Calculated properties

When Mn2NiPdSb2 (space group R3m, #160) is calculated with PET-OMat-S (machine-learned potential), the shear modulus (Hill average) is 41.13 GPa, the Young's modulus (Hill average) is 109.2 GPa, the elastic constant C11 is 160.8 GPa, the elastic constant C12 is 79.43 GPa, the elastic constant C13 is 75.13 GPa and the elastic constant C33 is 169.8 GPa.

When AlTi (space group P4/nmm, #129) (uniaxially strained by -0.5% along [100]) is calculated with MEAM (force field), the energy relative to the unstrained cell is 0.183 meV/atom and the uniaxial stress, positive in tension is -0.700 GPa.

When Co3Mn3Sn2 (space group Amm2, #38) is calculated with GGA-PBE, the calculated band gap is 0.00 eV.

When NiSi2Ta (space group P4/mmm, #123) is calculated with GGA-PBEsol, the density of states within about 0.2 eV of the Fermi level is 0.617 states/eV per atom and the mean Fermi velocity is 4.019 10⁵ m/s.

When NiPtW2 (space group Pmmm, #47) is calculated with GGA-PBE (remark: without LO-TO splitting), the top optical phonon is 213 cm⁻¹.

We ran GGA-PBE on Cd2HfO6Pb (space group I4/m, #87) (constrained to the Cd2HfSnO6 lattice) and found that its mean distance to the nearest neighbour is 2.109 Å and its mean distance from the Pb site to its 6 nearest neighbours is 2.128 Å.

Measurements on unstrained NiSi (Pnma) find a volume of 12.15 Å³/atom (diffraction). We ran GGA-PBE on NiSi (space group Pmmn, #59) ((001) biaxial strain, ε = +1.5%) and found that its volume is 12.0 Å³ per atom.

When TaSi5C6 (space group P3m1) is calculated with PET-MAD-S 1.6 (machine-learned potential), the lowest optical phonon at the zone centre (negative if imaginary) is 86.85 cm⁻¹.

We ran GGA-PBE on Ga4N7Y3 (space group C2/m, #12) and found that its hole mass (harmonic mean over directions) is 0.575 m_e.

When AlGaIn4Lu4N10 (space group Pm, #6) is calculated with GGA-PBEsol, the density is 9.609 g/cm³, the mean distance to the nearest neighbour is 2.269 Å, the lattice constant a is 5.665 Å, the lattice constant b is 3.269 Å, the lattice constant c is 13.16 Å and the β of the conventional cell is 98.25 °.

When Cd2HgS3 (space group Imm2, #44) ((001) biaxial strain, ε = -1.5%) is calculated with GGA-PBE, the volume is 26.3 Å³ per atom.

When CoFeMn2 (space group Pmmm, #47) ((001) biaxial strain, ε = +1%) is calculated with DFT-LDA, the mean Fermi velocity is 2.170 10⁵ m/s, the spin polarisation near the Fermi level is 31.15 %, the largest spin moment on one atom is 2.180 μB, the energy relative to the unstrained cell is 2.852 meV/atom and the mean in-plane stress, positive in tension is 4.427 GPa.